Computed values

Within HSE06, Mg replacing Sr (MgSr) in SrO2 (strontium peroxide) (Cmcm, orthorhombic) (25% Mg) is found to have a computed widest DOS gap near the Fermi level E_F of 4.970 eV and a computed highest occupied to lowest unoccupied eigenvalue gap of 4.970 eV. A neutral F vacancy (5-fold site) in Rb2CrF5 (P4/mmm) (32-atom cell) was studied in DD-r²SCANH, where its computed widest DOS gap near the Fermi level E_F equals 6.458 eV, its computed highest occupied to lowest unoccupied eigenvalue gap equals 6.458 eV, its cell spin magnetic moment equals 1 μB and its maximum local spin moment equals 3.226 μB. Within HSE06, Ca replacing Ti (CaTi) in LiNbO3-type magnesium titanate (R3c, rhombohedral) (1 in 8) is found to have a computed widest DOS gap near the Fermi level E_F of 2.591 eV, a computed highest occupied to lowest unoccupied eigenvalue gap of 1.964 eV, a cell spin magnetic moment of 2 μB and a maximum local spin moment of 0.617 μB. Experiment gives undoped MgTiO3 (R-3) a band gap of 3.7 eV (298 K). Within HSE06, Tl2PbZrS4 (C2/c) is found to have a computed widest DOS gap near the Fermi level E_F of 1.490 eV and a computed highest occupied to lowest unoccupied eigenvalue gap of 1.490 eV. Sc replacing Zn (ScZn) (site 1 of 8) in ZnS (zinc sulfide) (P3m1, trigonal) (1 in 24) was studied in LDA (remark: doubtful: the moment doesn't fit the electron count, so bands are partly filled on this k-mesh), where its computed widest DOS gap near the Fermi level E_F equals 1.861 eV and its computed highest occupied to lowest unoccupied eigenvalue gap equals 0.000 eV. Measurements on undoped ZnS (β, zincblende, F-43m) find a band gap of 3.84 eV. MgZn3Se2Te2 (P3m1) was studied in DD-RSH-CAM, where its computed widest DOS gap near the Fermi level E_F equals 2.148 eV and its computed highest occupied to lowest unoccupied eigenvalue gap equals 2.148 eV. Within HSE06+D3(BJ), Te replacing Se (TeSe) (site 7 of 9) in ordered HfS0.2Se1.8 (P1, triclinic) (1 in 18) is found to have a computed widest DOS gap near the Fermi level E_F of 1.057 eV and a computed highest occupied to lowest unoccupied eigenvalue gap of 1.057 eV. S replacing O (SO) in LuScO2 (R-3m, rhombohedral) (12.5% S) was studied in LC-ωPBE+SOC (remark: doubtful), where its computed widest DOS gap near the Fermi level E_F equals 4.699 eV and its computed highest occupied to lowest unoccupied eigenvalue gap equals 4.699 eV. S replacing Se (SSe) in AgSe2NbO7 (Cmcm, orthorhombic) (1 in 8) was studied in HSE06+D3(BJ), where its computed widest DOS gap near the Fermi level E_F equals 3.060 eV and its computed highest occupied to lowest unoccupied eigenvalue gap equals 3.060 eV. In the lab, undoped AgSe2NbO7 (Cmcm) shows a band gap of 3.12 eV (powder, 295 K, diffuse reflectance). Within r²SCAN+rVV10, a neutral vacant Se site (VSe) (site 1 of 2) in ordered SrS0.2Se0.8 (I4/mmm, tetragonal) (30-atom cell) is found to have a computed widest DOS gap near the Fermi level E_F of 1.785 eV and a computed highest occupied to lowest unoccupied eigenvalue gap of 0.256 eV. Within r²SCAN+D4, N replacing O (NO) (4-fold site) in Rb2Li2ThO4 (C2/m, monoclinic) (1 in 16) is found to have a computed widest DOS gap near the Fermi level E_F of 2.283 eV and a computed highest occupied to lowest unoccupied eigenvalue gap of 1.560 eV. Pb replacing In (PbIn) (site 2 of 2) in KInCl3 (R-3, rhombohedral) (25% Pb) was studied in HSE06, where its computed widest DOS gap near the Fermi level E_F equals 0.981 eV, its computed highest occupied to lowest unoccupied eigenvalue gap equals 0.714 eV, its cell spin magnetic moment equals 0.995 μB and its maximum local spin moment equals 0.409 μB.